| crystal | symmetry | system | theory | V/N [Å3/atom] | measured |
|---|---|---|---|---|---|
| La3Ru8B6 | Fmmm | - | PET-OMat-S (machine-learned potential) | 14 | - |
| InBAs2 | P3m1 | - | GGA-PBEsol | 20 | - |
| BaBrI | P3m1 | - | rev-vdW-DF2 | 46 | - |
| ordered Ge0.25Si0.75O2 | C2 | -2.4% uniaxial strain parallel to [100] | GGA-PBEsol | 14 | - |
| LaLuAl2O6 | R3 | +1% biaxial strain in the (0001) plane | CHGNet 0.3.0 (machine-learned potential) | 11 | - |
| CaLa2Ti | P-3m1 | - | GGA-PBE | 33 | - |
| ordered Ge1.5Si1.5N4 | C2 | biaxial ε∥ = +1%, (010) plane | PET-OMat-S (machine-learned potential) | 11 | - |
| ScInGa2O6 | R3 | R3 ordering, 50% unlike pairs | MACE-MPA-0 (machine-learned potential) | 11 | - |
| ordered Cd0.5Zn0.5S | P6_3mc | biaxial ε∥ = +1%, (10-10) plane | MACE-MPA-0+D3(BJ) (machine-learned potential) | 22 | - |
| Ag2CuSn | P2_1/m | biaxial ε∥ = +2.4%, (001) plane | GGA-PBE | 18 | - |
| Ca3Ga2N4 | C2/c | - | GGA-PBE | 14 | - |
| FeCoB2 | Pmn21 | -1% biaxial strain in the (010) plane | GGA-PBE | 8 | - |
| ordered Ba0.5Sr0.5Hf0.5Ti0.5O3 | Pmmm | +1.5% uniaxial strain parallel to [001] | MACE-MPA-0 (machine-learned potential) | 14 | - |
| ordered Ba0.5Sr0.5TiO3 | Fm-3m | -1.6% uniaxial strain parallel to [001] | GGA-PBE | 13 | - |
| ordered In0.5Ga0.5AlO3 | R3 | R3 ordering, 25% unlike pairs | SevenNet-l3i5 (machine-learned potential) | 10 | - |
| TiIn | P4/mmm | - | rSCAN | 19 | - |
| Cs2FeGe2O6 | C2221 | - | PBE+U | 19 | - |
| Hf2VN3 | P-3m1 | biaxial ε∥ = +2.4%, (11-20) plane | r²SCAN | 11 | - |
| ordered Si0.5Sn0.25Ge0.25 | P-4m2 | - | GGA-PBEsol | 24 | - |
| InScSi2O7 | C2 | - | r²SCAN | 12 | - |
| calcium zirconate | P4mm | - | GGA-PBE | 15 | CaZrO3 (Pm-3m): volume = 12.99 Å³/atom (diffraction) |
| tetragonal barium titanate | P4mm | -1% uniaxial strain parallel to [001] | GGA-PBEsol | 13 | unstrained BaTiO3 (P4mm): volume = 12.86 Å³/atom (diffraction) |
| Mg3ZnO4 | R-3m | - | MACE-MPA-0+D3(BJ) (machine-learned potential) | 9 | - |
| Mn3FeCo12 | P4/mmm | - | PET-OMat-S (machine-learned potential) | 10 | - |